Computed values

At the DFT-PBE level, Ca4SbNbS8 (space group C2/m) shows a ρ_calc of 3.011 g/cm^3, an avg. NN distance rNN of 2.570 Å, a cell length a of 15.23 Å, a b-axis lattice constant of 5.013 Å, a lattice constant c of 9.726 Å and a β angle of the conventional unit cell of 110.3 °.
At the DFT-PBEsol level, NaZn2 (space group P6/mmm) shows a ρ_calc of 4.749 g/cm^3, an avg. NN distance rNN of 2.747 Å, a cell length a of 4.632 Å, a lattice constant c of 2.892 Å and a mean bond length between the Na site and its 14 nearest neighbours of 3.019 Å.
According to DFT-PBEsol, cubic strontium zirconate (space group Pm-3m, no. 221) has a ρ_calc of 5.370 g/cm^3, an avg. NN distance rNN of 2.233 Å, a cell length a of 4.124 Å and a mean bond length between the Sr site and its 12 nearest neighbours of 2.916 Å. Experimentally, it has a density of 5.48 g/cm³ (cubic, theoretical density) and a = 4.154 Å (cubic perovskite).
According to PBE+D3(BJ), ordered In0.5Ga0.5S (space group P63mc, no. 186) has a ρ_calc of 4.332 g/cm^3, an avg. NN distance rNN of 2.445 Å, a cell length a of 3.727 Å, a lattice constant c of 15.85 Å and a mean bond length between the S site and its 3 nearest neighbours of 2.445 Å.
At the DFT-PBE level, TiNbSi2 (space group P4/mmm, no. 123) shows a ρ_calc of 4.872 g/cm^3, an avg. NN distance rNN of 2.558 Å, a cell length a of 3.622 Å, a lattice constant c of 5.116 Å and a mean bond length between the Si site and its 6 nearest neighbours of 2.560 Å.
At the DFT-PBE level, W2SeO9 (space group Cmmm) shows a ρ_calc of 5.666 g/cm^3, an avg. NN distance rNN of 1.865 Å, a cell length a of 7.400 Å, a b-axis lattice constant of 12.34 Å, a lattice constant c of 3.792 Å and a mean bond length between the Se site and its 6 nearest neighbours of 1.841 Å.
According to DFT-PBEsol, magnesium niobate (MgNb2O6) (space group P21/c, no. 14) has a ρ_calc of 5.012 g/cm^3, an avg. NN distance rNN of 1.910 Å, a cell length a of 5.687 Å, a b-axis lattice constant of 5.067 Å, a lattice constant c of 15.03 Å and a β angle of the conventional unit cell of 110.5 °. In the lab, MgNb2O6 (columbite, Pbcn) shows a density of 5.04 g/cm³.
According to DFT-PBEsol, LuNbMo4 (space group F-43m, no. 216) has a ρ_calc of 10.26 g/cm^3, an avg. NN distance rNN of 2.801 Å, a cell length a of 7.500 Å and a mean bond length between the Lu site and its 16 nearest neighbours of 3.144 Å.
According to rev-vdW-DF2, cobalt phosphorus trisulfide (CoPS3) (space group C2/m, no. 12) has a ρ_calc of 3.567 g/cm^3, an avg. NN distance rNN of 2.159 Å, a cell length a of 5.791 Å, a b-axis lattice constant of 9.997 Å, a lattice constant c of 6.281 Å and a β angle of the conventional unit cell of 107.6 °. In the lab, CoPS3 (C2/m) shows a = 5.899, b = 10.214, c = 6.666 Å (298 K, synchrotron powder XRD, on the paper's own axes).
According to DFT-PBEsol, SrCaSn2O6 (space group P4/mmm, no. 123) has a ρ_calc of 5.801 g/cm^3, an avg. NN distance rNN of 2.183 Å, a cell length a of 4.042 Å, a lattice constant c of 8.081 Å and a mean bond length between the Sn site and its 6 nearest neighbours of 2.021 Å.
According to PBE+D3(BJ), 3R-MoSSe (space group R3m) has a ρ_calc of 6.264 g/cm^3, an avg. NN distance rNN of 2.444 Å, a cell length a of 3.216 Å, a lattice constant c of 18.38 Å and a mean bond length between the Mo site and its 6 nearest neighbours of 2.464 Å.
According to DFT-PBEsol, cubic barium titanate (space group Pm-3m, no. 221) (under a pressure of 4 GPa, starting symmetry I4/mcm) has a ρ_calc of 6.322 g/cm^3, an avg. NN distance rNN of 2.134 Å and a closest interatomic contact involving titanium of 1.971 Å. Measurements on BaTiO3 (cubic, Pm-3m) at ambient pressure find a density of 6.02 g/cm³.